Computed values

When tetragonal MnCoNi6 in P4/mmm, No. 123 (-1.5% strain along [001], no Poisson relaxation) is calculated with SevenNet-l3i5 (machine-learned potential), the strain energy E_s is 1.911 meV per atom and the σ_uniaxial (tensile > 0) is -3.674 GPa.
We ran rev-vdW-DF2 on monoclinic Ni3GeO4 in Cm, No. 8 and found that its a-axis length is 4.235 Å, its lattice parameter b is 4.159 Å, its c-axis lattice parameter is 9.165 Å, its ρ is 6.601 g/cc, its ⟨d_NN⟩ is 1.993 Å and its angle β between the conventional lattice vectors a and c is 102.9 degrees.
When a sheet of BiSbTe3 (both in-plane lattice constants changed by -1.5%) is calculated with HSE06@PBE (remark: doubtful: the step to a band edge, which was taken from another method's bands, may not hold here), the calculated band gap is 1.3 eV.
When trigonal Co2IrSi6 in P-3m1, No. 164 is calculated with PET-OMat-S (machine-learned potential), the Voigt–Reuss–Hill shear modulus is 53.50 GPa, the E_VRH is 142.6 GPa, the single-crystal elastic constant C11 is 203.9 GPa, the single-crystal elastic constant C12 is 83.62 GPa, the single-crystal elastic constant C13 is 123.4 GPa and the single-crystal elastic constant C33 is 224.1 GPa.
When AgNi2Al in F-43m (at 3 GPa) is calculated with PBE, the average volume per atom is 13 Å^3/atom.
When tetragonal CaSrSn2O6 in P4/mmm, No. 123 (under 3 GPa) is calculated with PBEsol, the average volume per atom is 13 Å^3/atom.
We ran HSE06 on rock-salt NaBr in Fm-3m and found that its calculated direct gap E_g,dir is 5.265 eV. Experiment gives NaBr (Fm-3m) a band gap of 7.1 eV.
When orthorhombic Ga2Al2SbAs3 in Amm2, No. 38 is calculated with PET-MAD-S 1.6+D3(BJ) (machine-learned potential), the lowest zone-centre optic mode frequency (negative when imaginary) is 56.99 cm⁻¹.